| compound | symmetry | system | observed | method | remark | result |
|---|---|---|---|---|---|---|
| ordered Rb₀.₅Na₂.₅As | Immm | neutral Vac_As defect, 32-atom host supercell | - | HSE06 | doubtful | theoretical largest eigenvalue gap in the neighborhood of the Fermi level 0.338 eV; theoretical HOMO-LUMO energy gap ΔEHL 0.338 eV; M_tot per cell 1 Bohr magnetons |
| ferroelectric LiTaO₃ | R3c | Fe_Li defect, site fraction 1/8 | undoped LiTaO3 (R3c): band gap 4.8 eV (powder, UV-vis diffuse reflectance) | r2SCAN | doubtful: the run may have ended in a false, metastable or unconverged electronic or spin state | theoretical largest eigenvalue gap in the neighborhood of the Fermi level 1.375 eV; theoretical HOMO-LUMO energy gap ΔEHL 0.000 eV |
| ordered CuIn₀.₅Al₀.₅SSe | C2 | neutral Vac_Cu defect (site 1 of 2), 32-atom host supercell | - | HSE06 | - | theoretical largest eigenvalue gap in the neighborhood of the Fermi level 1.927 eV; theoretical HOMO-LUMO energy gap ΔEHL 0.000 eV |
| Rb₂SeBr₄ | I4/mmm | - | - | PBEsol | - | theoretical largest eigenvalue gap in the neighborhood of the Fermi level 1.771 eV; theoretical HOMO-LUMO energy gap ΔEHL 1.771 eV |
| La₃Au₃Sb₄ | I4̄3d | Hg_Au defect, site fraction 1/12 | undoped La3Au3Sb4 (I-43d): band gap 0.15 eV (polycrystal, optical reflectivity) | HSE06 | - | theoretical largest eigenvalue gap in the neighborhood of the Fermi level 0.761 eV; theoretical HOMO-LUMO energy gap ΔEHL 0.000 eV |
| BaZrWN4 | P21/m | neutral Zr vacancy, 28-atom cell | - | HSE06 | - | theoretical largest eigenvalue gap in the neighborhood of the Fermi level 1.054 eV; theoretical HOMO-LUMO energy gap ΔEHL 1.054 eV; M_tot per cell 0.000 Bohr magnetons; highest spin moment of any atom 0.605 Bohr magnetons |
| Al₇As₆Sb | Cm | Zn_Al defect (site 5 of 7), site fraction 1/21 | - | HSE06 | - | theoretical largest eigenvalue gap in the neighborhood of the Fermi level 1.506 eV; theoretical HOMO-LUMO energy gap ΔEHL 0.000 eV |
| YWN3 | Pm | P substituting for N (site 2 of 3), 1 in 21 | - | HSE06 | - | theoretical largest eigenvalue gap in the neighborhood of the Fermi level 1.575 eV; theoretical HOMO-LUMO energy gap ΔEHL 1.575 eV |
| ZrSSe | P3m1 | Cl_Se defect (site 5 of 5), site fraction 1/15 | undoped ZrSSe (alloy, P-3m1): band gap 1.32 eV (optical absorption) | HSE06+D3(BJ) | doubtful | theoretical largest eigenvalue gap in the neighborhood of the Fermi level 0.883 eV; M_tot per cell 0.500 Bohr magnetons; highest spin moment of any atom 0.107 Bohr magnetons |
| antiferrodistortive SrTiO₃ | - | Bi_Sr defect, site fraction 1/8 | undoped SrTiO3 (perovskite, I4/mcm): band gap 3.26 eV (single crystal, 3 K, optical absorption) | r2SCAN | - | theoretical largest eigenvalue gap in the neighborhood of the Fermi level 2.590 eV; theoretical HOMO-LUMO energy gap ΔEHL 0.000 eV |
| GeSi₅C₅Sn | P3 | N_C defect (site 2 of 3), site fraction 1/30 | - | r2SCAN+D3(BJ)-ATM | - | theoretical largest eigenvalue gap in the neighborhood of the Fermi level 1.972 eV; theoretical HOMO-LUMO energy gap ΔEHL 0.000 eV |
| Na₂GeO₃ | Cm | neutral Vac_Na defect, 36-atom host supercell | - | r2SCAN+rVV10 | - | theoretical largest eigenvalue gap in the neighborhood of the Fermi level 3.647 eV; theoretical HOMO-LUMO energy gap ΔEHL 0.000 eV |